Simulation summary

| Crystal | Symmetry | System | Method | Remark | Result | observed |
|---|---|---|---|---|---|---|
| hexagonal InHf4C2Sb | P-6m2 | at 5 GPa | r2SCAN-L | doubtful: the average over energy may be far from the value at the Fermi level itself, and can even change the other way | density of states within about 0.2 eV of the Fermi level 0.350 states/eV per atom | - |
| tetragonal CoIrFe4Si2 | P-4m2 | - | DFT (LDA) | - | density of states within about 0.2 eV of the Fermi level 0.576 states/eV per atom; spin polarisation near the Fermi level -14.07 %; largest spin moment on one atom 2.576 μB | - |
| cubic BiHgSrNa | F-43m | (001) in-plane biaxial strain of -1.5% | PBEsol+D3(BJ) | - | calculated smallest direct gap 0.278 eV | - |
| cubic AuSc | Pm-3m | - | PET-OMAD-S (machine-learned potential) | - | volume 18.9 Å³ per atom | volume = 19.14 Å³/atom (diffraction) |
| cubic PdP2 | Pa-3 | - | optB88-vdW | - | volume 16.3 Å³ per atom | - |
| rhombohedral Al4ZnAs4S | R3m | (0001) in-plane biaxial strain of -2.4% | DFT-HSE06 | - | calculated smallest direct gap 2.252 eV; hole mass (harmonic mean over directions) 0.333 m_e; energy relative to the unstrained cell 13.82 meV/atom; mean in-plane stress, positive in tension -4.248 GPa | - |
| SnSiGeO6 | P1 | - | WC | - | calculated smallest direct gap 3.085 eV | - |
| monoclinic Au2CaGeS2Se2 | C2 | (100) in-plane biaxial strain of -1.2% | HSE06+D3 | - | volume 24.9 Å³ per atom | - |
| orthorhombic InS | Pnnm | uniaxial [100] strain of +3% | TASK | - | calculated smallest direct gap 2.797 eV | unstrained InS (orthorhombic, Pnnm): smallest direct gap = 2.58 eV (single crystal, 10 K, optical absorption) |
| Au7AgCuSn3 | Imm2 | - | DFT-HSE06 | - | density of states within about 0.4 eV of the Fermi level 0.272 states/eV per atom | - |
| tetragonal Cu3FeTi4 | P4/mmm | - | optB88-vdW | doubtful: it includes the strain energy of another functional's geometry | energy of formation -0.14 eV per atom | - |
| tetragonal AlPt2Cd | P4/mmm | keeping the MgPt2Al lattice | DFT-r2SCAN | - | elastic Debye temperature 277.8 K | - |
| cubic Ga3Y | Pm-3m | - | DFT-PBEsol | without LO-TO splitting | top optical phonon 212 cm⁻¹ | - |
| monoclinic Hg3Cd3Se5Te | C2/m | - | MACE-MPA-0 (machine-learned potential) | - | energy of formation -0.24 eV per atom | - |
| Mg4Bi2O | I4/mmm | - | SevenNet-0 (machine-learned potential) | - | elastic constant C44 4.84 GPa; Poisson's ratio (Hill average) 0.385; longitudinal speed of sound in a polycrystal 3.334 km/s; transverse speed of sound in a polycrystal 1.440 km/s; elastic Debye temperature 172.2 K | - |
| trigonal Pt3WTi2 | P3m1 | - | r2SCAN-L | - | net moment 0.21 μB per atom | - |